Calculated properties

| Crystal | Symmetry | Case | Functional | Result | experiment |
|---|---|---|---|---|---|
| Hf1 N6 Nb5 | P-6m2 | - | rSCAN | calculated electronic band gap 0.00 eV | - |
| Ga4Al2Sb2PN3 | Pm | - | PBEsol | density of electronic states g(E) within roughly 0.4 eV on either side of the Fermi level 0.224 states/eV per atom | - |
| zincblende gallium mononitride | F-43m | - | PBE | mean atomic volume 11.8 Å³/atom | GaN (P63mc): volume = 11.52 Å³/atom (diffraction) |
| MgSnO3 | P4mm | - | mBJ | conduction-band effective mass 0.34 m0 | - |
| hexagonal gadolinium sesquioxide | P-3m1 | - | PBE0 | net magnetic moment μ 2.80 μ_B/atom | - |
| umangite (Cu3Se2) | - | +2% isotropic strain within the (001) plane | r2SCAN | lattice constant a 6.458 Å; length of lattice vector c 4.220 Å; volumetric mass density 6.579 g cm⁻³; mean nearest-neighbor separation 2.438 Å; shortest Cu nearest-neighbour distance 2.411 Å; longest Cu bond length in the first coordination shell 2.681 Å | unstrained Cu3Se2 (umangite, P-421m): density = 6.604 g/cm³ (X-ray density); unstrained Cu3Se2 (umangite, tetragonal, P-421m): a = 6.402, c = 4.276 Å |
| Bi2 Fe1 Mn1 O6 | P4/mmm | external pressure of 4 GPa | PBE | density of electronic states g(E) within roughly 0.2 eV on either side of the Fermi level 0.363 states/eV per atom; DOS spin polarization near E_F -42.76 %; maximum local spin moment 3.195 μB | - |
| Cd1 Hg2 Se4 Sn1 | Pmmm | - | PBEsol | longest Se bond length in the first coordination shell 2.905 Å | - |
| Hf1 Se4 W1 | Pmn2_1 | - | LAK | density of electronic states g(E) within roughly 0.4 eV on either side of the Fermi level 0.482 states/eV per atom | - |
| orthorhombic NiGe | Pnma | -1.6% uniaxial strain along [100] | PBE | calculated electronic band gap 0.00 eV | - |
| Fe5 Ni3 | C222 | +1% isotropic strain within the (001) plane | PBEsol | mean atomic volume 11.1 Å³/atom | - |
| Ga1 Hf6 Pb1 | Pm-3 | at the lattice parameters of Ta6GaPb | PBE | density of electronic states g(E) within roughly 0.2 eV on either side of the Fermi level 0.987 states/eV per atom | - |
| L21 NbRu2Al | - | - | r2SCAN | mean atomic volume 14.6 Å³/atom | volume = 14.43 Å³/atom (diffraction) |
| ordered TiSi0.5Ge0.5 | Pmmm | ε_[001] = -3%, uniaxial | PBEsol | density of electronic states g(E) within roughly 0.2 eV on either side of the Fermi level 0.573 states/eV per atom; E_strained − E_unstrained 2.619 meV atom⁻¹; uniaxial stress (tension positive) -1.736 GPa | - |
| CuPt-ordered InGaP2 | R3m | +3% biaxial strain in the (0001) plane | PBEsol | conduction-band effective mass 0.09 m0 | InGaP2 (partially ordered, R3m): electron mass = 0.08 m_e (film, from linear shift of interface free-electron to acceptor line in GaAs/InGaP2 heterostructure, magneto-photoluminescence) |
| rutile titanium(IV) oxide | P4_2/mnm | ε = +2.4% along [001], all other strain components zero | PBE | E_strained − E_unstrained 8.167 meV atom⁻¹; uniaxial stress (tension positive) 10.44 GPa | - |